DFT results

Task: estimate the MACE-MPA-0 (machine-learned potential) result for Ag2Ga in P-62m (at 6 GPa).
Answer: volume per atom 16.3 Å^3/atom

Q: What does PET-OMat-S (machine-learned potential) give for Si<sub>3</sub>CGe<sub>2</sub> in P3m1?
A: The volume per atom is 17.7 Å^3/atom.

Task: estimate the revPBE result for trigonal Te in P3<sub>1</sub>21 (remark: without LO-TO splitting).
Answer: highest phonon wavenumber at q = 0 (without LO–TO splitting) 133 cm^-1
In the lab, it shows a highest zone-centre phonon of 140 cm⁻¹ (trigonal, 300 K, Raman scattering).

Q: What does HSE06+D4 give for In<sub>2</sub>GaPAs<sub>2</sub> in Cm (biaxially strained by -2% in the (001) plane)?
A: The calculated smallest valence-to-conduction band gap at the same k-point is 1.056 eV.

Task: estimate the r2SCAN+rVV10 result for AsP<sub>2</sub> in P2<sub>1</sub>/m.
Answer: average DOS within approximately ±0.4 eV of the Fermi level 0.302 states/eV per atom

Q: What does LAK give for SrCd<sub>2</sub>S<sub>3</sub> in Cmmm (remark: doubtful: the gap is so narrow that the bands may be crossed or inverted)?
A: The calculated smallest valence-to-conduction band gap at the same k-point is 0.906 eV.

Task: estimate the DFT-PBEsol result for Li<sub>2</sub>CuAs in Fm-3m (constrained to the Li<sub>2</sub>NaAs lattice).
Answer: calculated VBM–CBM gap 0.00 eV

Task: estimate the DFT-PBE result for Ge3Si3N8 in R3 (+0.75% uniaxial strain along [0001]).
Answer: m<sub>e</sub>* 0.33 m_e

Task: estimate the DFT (r2SCAN) result for a free-standing 2D crystal of CuZn<sub>2</sub>I<sub>6</sub> (constrained to the CuNi<sub>2</sub>I<sub>6</sub> lattice) (remark: doubtful).
Answer: largest local magnetic moment (spin contribution) 0.348 Bohr magnetons

Task: estimate the DFT-PBE result for B1 NaCl (pressure: 1 GPa).
Answer: calculated VBM–CBM gap 5.12 eV
In the lab, NaCl (Fm-3m) at ambient pressure shows a band gap of 9.0 eV.

Task: estimate the AM05 result for monoclinic ZrO<sub>2</sub> in P2<sub>1</sub>/c.
Answer: calculated smallest valence-to-conduction band gap at the same k-point 3.640 eV
Measurements on ZrO2 (P21/c) find a smallest direct gap of 5.3 eV (monoclinic, electron energy loss spectroscopy).

Task: estimate the r2SCAN+rVV10+SOC result for LaIn<sub>2</sub>N<sub>3</sub> in P-3m1.
Answer: incompressibility 159 GPa

Task: estimate the DFT-PBE result for HgCdSe<sub>2</sub> in P3m1.
Answer: volume per atom 30.4 Å^3/atom

Task: estimate the PBE+D3(BJ) result for HfPtTe<sub>4</sub> in P2/m.
Answer: volume per atom 26.8 Å^3/atom

Task: estimate the DFT-PBEsol result for a sheet of VSnSe4.
Answer: average DOS within approximately ±0.2 eV of the Fermi level 0.472 states/eV per atom

Q: What does hybrid DFT (HSE06) give for Pb<sub>2</sub>ZrHfO<sub>6</sub> in Pmm2 (constrained to the Pb<sub>2</sub>ZrTiO<sub>6</sub> lattice)?
A: The calculated smallest valence-to-conduction band gap at the same k-point is 3.778 eV.